First-principles data

compound	space group	case	method	calculated bandgap [eV]	expt.
AgI	Fm-3m	-	GW (G0W0@PBE)	1.30	AgI (phase not stated): band gap = 2.8 eV (direct)
Hf1 O9 Pb3 Ti2	Cm	-	hybrid DFT (HSE06)	3.41	-
InGaSeTe	-	sheet, +2.4% biaxial strain in its plane	PBE0@PBE	1.88	-
ordered W0.5Mo0.5SSe	P3m1	pressure: 1.5 GPa	PBE+D3(BJ)	0.64	W0.5Mo0.5SSe (alloy, P63/mmc): optical gap = 1.74 eV (nanostructure, UV-Vis absorbance)
aluminum tantalate (AlTaO4)	C2/m	under uniaxial strain of +4.5% in the [010] direction, other dimensions fixed	DFT (r2SCAN)	4.35	-
ordered InTe0.5Se0.5	-	2D sheet	HSE06@PBE	1.72	-
ordered Ba0.5Sr0.5Zr0.5Ti0.5O3	Pmm2	-	hybrid DFT (HSE06)	3.85	-
Bi1 Sb3 Se3 Te3	-	2D sheet, +2% in-plane uniaxial strain perpendicular to the shortest lattice vector	HSE06@PBE	1.12	-
CuAlSi2O6	C2/c	-	DFT-PBE	2.55	-
TaNb2C3	I4/mmm	on the lattice of TaNb2N3	DFT-PBEsol	0.00	-
Cs4 Hf1 I12 Sn1	R-3m	-	HSE06@PBE	1.34	-
Mn2 Sn1 W1	Fm-3m	under biaxial strain of +1.2% in the (001) plane	DFT-PBE	0.00	-